DFT results

- Ba3Pd2ScO9 in P-3m1: r²SCAN mean atomic volume 13.4 Å3/atom
- FeCo2PdN in P4/mmm: r²SCAN mean atomic volume 11.0 Å3/atom
- LaScGa in Pnma: r²SCAN mean atomic volume 26.1 Å3/atom
- RbNp2Cl6 in P-1: r²SCAN+rVV10 mean atomic volume 30.7 Å3/atom
- Na3VBr6 in C2: r²SCAN+U+rVV10 mean atomic volume 27.9 Å3/atom
- Ba5Au2N2 in C2/m: r²SCAN+rVV10 mean atomic volume 33.5 Å3/atom
- Dy3GaO6 in Cmc21: r²SCAN mean atomic volume 13.2 Å3/atom; vs observed: volume 13.43 Å³/atom (diffraction)
- Mg2NiGa3 in Cmcm: r²SCAN mean atomic volume 15.8 Å3/atom
- CaCe2I6 in C2/m: r²SCAN+rVV10 mean atomic volume 40.4 Å3/atom
- SnS in Fddd: r²SCAN+rVV10 mean atomic volume 24.7 Å3/atom; vs observed: SnS (Pnma): volume 24.31 Å³/atom (diffraction)
- RbSrCrO4 in P21/m: r²SCAN+U mean atomic volume 18.2 Å3/atom
- Ti4ZnC3 in P63/mmc: r²SCAN mean atomic volume 12.0 Å3/atom
- Ba5MgIn2 in I4/mcm: r²SCAN mean atomic volume 48.0 Å3/atom
- Pd3SbAs in C2/m: r²SCAN mean atomic volume 18.1 Å3/atom
- WO3 in Pm: r²SCAN mean atomic volume 15.8 Å3/atom; vs observed: WO3 (P21/c): volume 13.22 Å³/atom (diffraction)
- Bi3TeBr7 in P3m1: r²SCAN+rVV10 mean atomic volume 35.3 Å3/atom
- Tl2Hg(SeO3)2 in R-3m: r²SCAN mean atomic volume 17.4 Å3/atom
- CsTl2LaBr6 in R3: r²SCAN+rVV10 mean atomic volume 41.1 Å3/atom
- Zr2Te3 in P21/m: r²SCAN+rVV10 mean atomic volume 28.6 Å3/atom
- KCuScCl6 in C2: r²SCAN+rVV10 mean atomic volume 26.4 Å3/atom
- CeP6N12H4 in Fmm2: r²SCAN mean atomic volume 10.8 Å3/atom
- Y4PtIn12 in Im-3m: r²SCAN mean atomic volume 24.1 Å3/atom
- Ag3Zn12Al in P4/mmm: r²SCAN mean atomic volume 14.8 Å3/atom
- Ti(NO3)4 in P21/c: r²SCAN+rVV10 mean atomic volume 12.2 Å3/atom; vs observed: volume 13.18 Å³/atom (diffraction)
- Rb3TaCl7 in P4/mbm: r²SCAN+rVV10 mean atomic volume 30.0 Å3/atom
- BaPdGa2Ge in I4mm: r²SCAN mean atomic volume 21.8 Å3/atom
- C12H12ClNO5 in P21: r²SCAN+rVV10 mean atomic volume 9.6 Å3/atom
- Ba2Ir2Ga in C2/c: r²SCAN mean atomic volume 25.1 Å3/atom
- RaAl2Br8 in P2/c: r²SCAN+rVV10 mean atomic volume 35.8 Å3/atom
- BaAgAuSn2 in I-4m2: r²SCAN mean atomic volume 26.8 Å3/atom
- CaPt2O6 in P-31m: r²SCAN mean atomic volume 12.9 Å3/atom
- K2Na2Eu4Nb2O13 in C2/c: r²SCAN mean atomic volume 14.8 Å3/atom; vs observed: volume 14.85 Å³/atom (294 K, diffraction)